DFT results

Au2Ga6Ni in P-3m1 was studied in DFT (r2SCAN), where its volume equals 17.5 Å³ per atom. GdGe26SbSi26 in R3m was studied in DFT (r2SCAN), where its volume equals 21.7 Å³ per atom. Within DFT (r2SCAN), O8PbSn3 in Immm is found to have a volume of 12.6 Å³ per atom. Al8F25 in P-42m was studied in DFT (r2SCAN), where its volume equals 13.5 Å³ per atom. Within DFT (r2SCAN), NaSr2LuHfO6 in Cc is found to have a volume of 14.9 Å³ per atom. B2Hg3O6 in R-3c was studied in DFT (r2SCAN), where its volume equals 14.0 Å³ per atom. Experimentally, B2Hg3O6 (R-3c) has a volume of 13.55 Å³/atom (293 K, diffraction). Hf2Te3 in P-4m2 was studied in rev-vdW-DF2, where its volume equals 25.9 Å³ per atom. Within DFT (r2SCAN), Co3Ga4 in Amm2 is found to have a volume of 12.7 Å³ per atom. Hf8N9Sc2Sn2 in R-3m was studied in DFT (r2SCAN), where its volume equals 13.2 Å³ per atom. Within r2SCAN+rVV10, AlSb in Pbam is found to have a volume of 29.8 Å³ per atom. Experiment gives AlSb (F-43m) a volume of 28.86 Å³/atom (diffraction). Within DFT (r2SCAN), Mg2RaSb2 in P-3m1 is found to have a volume of 33.9 Å³ per atom. Br3OPa in C2/m was studied in r2SCAN+rVV10, where its volume equals 28.8 Å³ per atom. In experiments on it, the volume is 27.98 Å³/atom (diffraction). MgFe2Ir4Be in I41/amd was studied in DFT (r2SCAN), where its volume equals 13.1 Å³ per atom. Within DFT (r2SCAN), BaO4Ru in I41/amd is found to have a volume of 18.9 Å³ per atom. Within DFT (r2SCAN), MgInAlSiO6 in R3 is found to have a volume of 9.3 Å³ per atom. Ca3GeS4Y2 in Cm was studied in DFT (r2SCAN), where its volume equals 23.4 Å³ per atom. Within DFT (r2SCAN), Mo2ReIr2B3 in R3m is found to have a volume of 12.3 Å³ per atom. PSTeTi2 in R3m was studied in r2SCAN+D3, where its volume equals 19.5 Å³ per atom. La3GdW6O24 in P1 was studied in DFT (r2SCAN), where its volume equals 14.9 Å³ per atom. Within DFT (r2SCAN), Cd2Li5N3 in R-3m is found to have a volume of 11.7 Å³ per atom. Within DFT (r2SCAN), Ag2GeHgS2Se2 in Pc is found to have a volume of 24.8 Å³ per atom. BMgO3Rb in C2/m was studied in DFT (r2SCAN), where its volume equals 15.6 Å³ per atom. Within rev-vdW-DF2, SeTa2 in P4/nmm is found to have a volume of 18.9 Å³ per atom. Measurements on it find a volume of 18.67 Å³/atom (diffraction). Within hybrid DFT (HSE06), chudobaite (Mg5(HAsO4)2(AsO4)2·10H2O) is found to have a volume of 9.3 Å³ per atom.